Simulation summary

CIN (space group R3m), 4 GPa by DD-RSH-CAM -> calculated bandgap energy 6.28 eV
ordered Ga0.8Al0.2As0.6Sb0.4 (space group Imm2), 0.5 GPa by DFT-HSE06 -> calculated bandgap energy 1.01 eV
Y4AlSb5 (space group I4/m) by DFT-HSE06 -> calculated bandgap energy 0.00 eV
AgAlSe2 (space group P-4m2) by HSEsol -> calculated bandgap energy 1.71 eV; vs experimental value: AgAlSe2 (I-42d): band gap = 2.7 eV (powder, diffuse reflectance)
C2H7N3O2 (space group P-1) by HSEsol -> calculated bandgap energy 5.12 eV
ordered In0.5Ga0.5S (space group P3m1), with the lattice vectors of InGaSe2 by PBEsol+D3(BJ) -> calculated bandgap energy 0.58 eV
urea phase IV (CH4N2O), 2 GPa by vdW-DF3-opt2 -> calculated bandgap energy 5.26 eV
hexagonal close-packed Al by HSE12s -> calculated bandgap energy 0.00 eV; vs experimental value: Al (Fm-3m): band gap = 0 eV (a metal, no gap)